At the WC level, wurtzite BP [No. 186] shows a calculated direct band gap of 2.736 eV. As measured, BP (F-43m) has a smallest direct gap of 4.25 eV (film, photo- and electroreflectance).

At the DFT-PBEsol level, BaPbP [No. 187] shows a ΔHf of -0.60 eV per atom.